First-principles data

* tetragonal GeO2: PBE+D3(BJ) volume 9.6 Å³/atom; vs lab value: volume 9.20 Å³/atom (diffraction)
* Co3Au3Sn2 in R3m, at 2 GPa: DFT-LDA volume 16.0 Å³/atom
* hexagonal molybdenum nitride MoN in P63/mmc: PET-OMAD-S (machine-learned potential) volume 9.8 Å³/atom; vs lab value: MoN (P63mc): volume 10.01 Å³/atom (diffraction)
* orthorhombic SbAlPAs in Pmm2, at p = 1 GPa: PET-OMat-S (machine-learned potential) (remark: doubtful: it relaxed to a cell whose proportions differ from the given one's by over 8%) volume 26.3 Å³/atom
* ilmenite-type LiNbO3 in R-3: DFT (PBE) volume 11.5 Å³/atom; vs lab value: volume 11.26 Å³/atom (diffraction)
* Sn3SiGe4 in R3, +1% biaxial strain in the (0001) plane: DFT (PBEsol) volume 23.5 Å³/atom
* Sn3Si in P-6m2: PET-MAD-S 1.6 (machine-learned potential) volume 31.3 Å³/atom
* cubic V-Ag compound VAg3 in Pm-3m, uniaxial strain ε = +1% along [111]: DFT (PBE) volume 17.7 Å³/atom
* tetragonal Al in I4/mmm: DFT-LDA volume 17.7 Å³/atom; vs lab value: Al (Fm-3m): volume 16.41 Å³/atom (diffraction)
* monoclinic Au-Co-In-Sn compound AuCoIn2Sn6 in C2: DFT (PBE) volume 24.8 Å³/atom
* monoclinic Al2SiO5 in C2/c: SevenNet-l3i5 (machine-learned potential) volume 8.7 Å³/atom; vs lab value: Al2SiO5 (P-1): volume 9.19 Å³/atom (diffraction)
* monoclinic sodium lithium vanadium oxide NaLiVO2 in Cm, uniaxial strain ε = +0.75% along [010]: DFT (PBE) volume 12.6 Å³/atom
* beta′-AgZn: DFT (PBE) volume 16.2 Å³/atom; vs lab value: volume 15.72 Å³/atom (diffraction)
* TaCuAl10 in R-3, +1% uniaxial strain along [0001]: DFT (PBEsol) volume 15.8 Å³/atom
* trigonal Sn4C3Ge in P3m1: rev-vdW-DF2 volume 19.0 Å³/atom
* CoPdGe2 in P21, -2% biaxial strain in the (001) plane: DFT (PBEsol) volume 13.8 Å³/atom
* TiAl12 in Im-3: SevenNet-0 (machine-learned potential) volume 16.7 Å³/atom
* YVSe4 in Cmc21, at 1.5 GPa: DFT (PBE) volume 23.3 Å³/atom
* ZrTi3N4 in R-3m: MACE-MPA-0 (machine-learned potential) volume 10.2 Å³/atom
* wurtzite ZnS, (0001) in-plane biaxial strain of +1%: Stillinger-Weber (force field) volume 19.9 Å³/atom; vs lab value: unstrained ZnS (P63mc): volume 19.81 Å³/atom (diffraction)
* monoclinic cadmium gold phosphide CdAuP3 in C2/m, (010) in-plane biaxial strain of -3%: DFT (PBEsol) volume 19.1 Å³/atom
* trigonal Hf2ZrS5Se in P3m1: PBE+D3(BJ) volume 22.1 Å³/atom
* monoclinic YInSi2O7 in C2: rSCAN volume 12.4 Å³/atom
* orthorhombic CuHgSBr in Pmma, (100) in-plane biaxial strain of +3%: PET-MAD-S 1.6 (machine-learned potential) volume 24.6 Å³/atom; vs lab value: unstrained CuHgSBr (Pmma): volume 23.77 Å³/atom (diffraction)